formula; space group; system; functional; remark; result; experimental value
Ag₃Li; P6₃/mmc; -; AM05; -; density of states within about 0.4 eV of the Fermi level 0.298 states/eV per atom; -
GaSb(110) slab; -; 8.8 Å thick layer; TPSS; -; ionization energy 4.54 eV; ionisation energy = 4.76 eV (single crystal, (110) face, photoelectric threshold)
AlSb(110) slab; -; 8.7 Å thick layer; optB86b-vdW; -; ionization energy 5.00 eV; ionisation energy = 5.22 eV ((110) face)
Sn₂SSe₃; P2₁/m; -; r2SCAN+D3(BJ); -; "lattice constant a 8.977 Å; lattice constant b 3.788 Å; lattice constant c 9.041 Å; density 5.478 g/cm³; mean distance to the nearest neighbour 2.640 Å; β of the conventional cell 93.20 °"; -
cubic BaZrO3; Pm-3m; -; DFT (PBE); -; "lattice constant a 4.236 Å; density 6.042 g/cm³; mean distance to the nearest neighbour 2.293 Å; mean distance from Zr to its 6 nearest neighbours 2.118 Å"; a = 4.193 Å (cubic perovskite), density = 6.26 g/cm³ (pycnometry)
zinc-blende AlP; F-43m; (110) surface, 13.6 Å film; PW91; -; electron affinity 4.71 eV; -
NbScN₂Br₂; Pmm2; -; DFT-LDA; doubtful; electron effective mass 0.27 electron masses; -
CsRb3I2Br2; I4/mmm; -; PET-OMat-S+D3(BJ) (machine-learned potential); -; volume 47.7 Å³ per atom; -
Al₂ScYN₄; Pmm2; -; WC; -; calculated band gap 0.78 eV; -
Si₂AsP; -; freestanding sheet; PBE+D3(BJ); doubtful: it includes the strain energy of another functional's geometry; energy of mixing from SiP and SiAs as such sheets 4.255 meV/atom; -
PTaC₂(112̄0) slab; R3m; 6.1 Å thick layer; DFT (PBE); -; ionization energy 3.91 eV; -
Ge₂CSi₇; Cm; -; GFN1-xTB (tight binding); -; "highest zone-centre vibration of the computed cell 603.8 cm⁻¹; energy of mixing from Ge3Si7 and C3Si7 in the Imm2 structure 28.99 meV/atom"; -